Crystal, Symmetry, Case, expt., Theory, Result
breithauptite (NiSb), -, -, -, SevenNet-l3i5 (machine-learned potential), minimum optical phonon frequency ω_min at the Γ point (imaginary modes negative) 107.3 cm-1
InAl₂P₂Sb, "I4̄m2, No. 119", -, -, DFT-PBEsol, hole effective mass (harmonic mean over directions) 0.207 m_0; G_H 34.78 GPa; VRH Young's modulus 89.01 GPa; elastic stiffness constant C11 121.6 GPa; elastic stiffness constant C12 28.97 GPa
cubic K3Bi, Fm-3m, at 1 GPa, -, LDA (VWN), calculated energy band gap 0.29 eV
ordered W₀.₆₂₅Mo₀.₃₇₅, "R32, No. 155", -, -, DFT-PBE, "near-Fermi-level density of states (DOS, window half-width ≈ 0.2 eV) 0.466 states/eV per atom"
hcp Cd, -, -, "Debye temperature = 164 K (calorimetric, from specific heat at moderately high temperatures)", DFT-PBEsol, Debye temperature from elastic wave velocities 132.0 K
zinc-blende BeS, F-43m, at 3 GPa, BeS (F-43m) at ambient pressure: band gap = 5.5 eV, PBE+D4, calculated energy band gap 3.01 eV
zinc blende BP, "F4̄3m, No. 216", -, thermal conductivity = 4.6 W/(cm K) (zincblende), DFT-PBEsol, average lattice thermal conductivity at 300 K 504.2 W/(m K); Tr(κ_L)/3 at 300 K with zero isotopic mass variance 565.7 W/(m K)
AlCu, P4/nmm, -, -, DFT-PBEsol, "near-Fermi-level density of states (DOS, window half-width ≈ 0.2 eV) 0.248 states/eV per atom; Fermi velocity averaged over the Fermi surface 9.008 10⁵ m/s; direction-averaged Drude plasma frequency 7.101 eV; free-carrier plasma energy in the ab plane 7.623 eV; ħω_p,c 5.919 eV; ⟨ρλ⟩ (orientational average) 10.57 10⁻¹⁶ Ω m²"
InGaAlP₃, "P3m1, No. 156", -, -, GFN1-xTB (tight binding), cell volume per atom 23.2 A^3/atom
cubic Rb₂GeF₆, -, -, -, DFT-HSE06, calculated energy band gap 8.71 eV
YTiSn, "P4/nmm, No. 129", -, -, PET-OMat-S (machine-learned potential), G_H 34.42 GPa; VRH Young's modulus 89.07 GPa; elastic stiffness constant C11 97.55 GPa; elastic stiffness constant C12 69.44 GPa; elastic stiffness constant C13 45.02 GPa; elastic stiffness constant C33 135.1 GPa
fluorite-type SrCl₂, -, at 4.5 GPa, SrCl2 (Fm-3m) at ambient pressure: band gap = 7.5 eV (Cl K and L2), HSE06@PBE, calculated minimum vertical band gap 6.758 eV